Task: estimate the PBEsol result for substitutional P on the Ge site (next to 3 Ge and 1 Si) in SiGe (Imm2) (under -1% of biaxial strain in the (001) plane ({10-10} on the underlying hexagonal axes), 1 in 16) (remark: doubtful: it includes the strain energy of another functional's geometry).
Answer: substitution energy 0.2 eV

Q: What does SevenNet-0 (machine-learned potential) give for CoCu2S4 (Imma)?
A: The volume is 16 Å³/atom.

Task: estimate the PBEsol result for the (11-20) surface of silver bismuth sulfide (AgBiS2) (R-3m) (8.3 Å film).
Answer: theoretical band gap 1.7 eV
In experiments on bulk AgBiS2 (alloy, Fm-3m), the band gap is 0.79 eV (photothermal deflection spectroscopy).

Task: estimate the HSE06 result for the (010) surface of GaAl3PSb3 (Cm) (8.5 Å film).
Answer: ionization energy 5.4 eV

Task: estimate the revTPSS result for a neutral Te vacancy in LaSbTe (P4/nmm) (24-atom cell) (remark: doubtful).
Answer: density of states within about 0.4 eV of the Fermi level 0.284 states/eV per atom

Task: estimate the PBEsol result for RbKPtCl6 (F-43m).
Answer: mean electronic relative permittivity 3.397, long-wavelength refractive index (mean over directions) 1.843 and birefringence (extraordinary less ordinary index) 0.000

Task: estimate the PBE result for Sn2GeSi5 (Pm).
Answer: theoretical widest gap near the Fermi level 0.277 eV and theoretical gap between filled and empty levels 0.277 eV

Task: estimate the r2SCAN+rVV10 result for a 2D slab of GeBi2Te4 (R-3m) (1 layer).
Answer: electron affinity 4.2 eV

Task: estimate the r2SCAN result for a 2D slab of lead bromide (PbBr2).
Answer: mean in-plane Young's modulus of the sheet 14.84 N/m

Q: What does GFN1-xTB (tight binding) give for a neutral lattice vacancy in palladium (Pd) (27-atom cell, from the pure elements)?
A: The defect formation energy is 0.9 eV.
Experiment gives Pd (fcc, Fm-3m) a vacancy formation energy of 1.85 eV.

Q: What does PBE+D3(BJ) give for a 2D slab of Pb3SnI8 (P2/m) (2 layers)?
A: The theoretical smallest direct gap is 2.231 eV.

Q: What does PBEsol give for Al2SbAs (P-4m2)?
A: The energy of formation is -0.2 eV/atom.

Q: What does PBEsol give for Y2TaNbO8 (C2)?
A: The lattice constant a is 6.963 Å, the lattice constant b is 10.90 Å and the lattice constant c is 5.046 Å.

Task: estimate the PBEsol result for Al6AsP2Sb3 (Cm).
Answer: shortest distance between two atoms 2.378 Å

Task: estimate the PBE+D3(BJ) result for a 2D slab of BiSbS3 (R3m) (3 layers).
Answer: cleavage energy 0.4 J/m2

Q: What does AM05 give for a thin film exposing the (110) face of nickel monoaluminide (NiAl) (about 12 Å thick, with Cu for the outermost Al)?
A: The theoretical band gap is 0.0 eV.

Q: What does SCAN give for C substituting for N (site 3 of 5) in Sc3InN4 (Pmmm) (1 in 16) (remark: doubtful: the moment doesn't fit the electron count, so bands are partly filled on this k-mesh)?
A: The net spin moment of the cell is 0.750 μB and the largest spin moment on one atom is 0.199 μB.

Q: What does LDA give for a 2D slab of niobium diselenide (NbSe2) (P63/mmc) (2 layers)?
A: The density of states within about 0.2 eV of the Fermi level is 0.742 states/eV per atom.

Q: What does PBEsol give for the (010) surface of PbZnS2 (Cm) (7.6 Å film) (remark: doubtful: the cells may differ in a second way, such as a distortion that only some of them made, so their differences needn't come from the stated change)?
A: The surface energy is 0.0 J/m2.

Task: estimate the PBEsol result for the (100) surface of LaFe2Ge2 (I4/mmm) (8.2 Å film) (remark: doubtful).
Answer: surface energy 1.9 J/m2

Q: What does PBEsol+D3+SOC give for γ-GaSe (R3m)?
A: The theoretical band gap is 0.9 eV.
When GaSe (R3m) is measured, the band gap is 2.1 eV (Photoluminescence).

Task: estimate the r2SCAN+rVV10 result for TiNbCN (P-6m2).
Answer: density of states within about 0.4 eV of the Fermi level 0.465 states/eV per atom

Task: estimate the GFN1-xTB (tight binding) result for a neutral Si vacancy (site 4 of 6) in Si2CGe (P3m1) (36-atom cell).
Answer: density of states within about 0.4 eV of the Fermi level 0.144 states/eV per atom

Q: What does PBEsol give for a neutral B vacancy (site 2 of 2) in MnCoB2 (I-4m2) (32-atom cell)?
A: The density of states within about 0.4 eV of the Fermi level is 0.742 states/eV per atom, the spin polarisation near the Fermi level is 22.08 %, the net spin moment of the cell is 9.223 μB and the largest spin moment on one atom is 1.590 μB.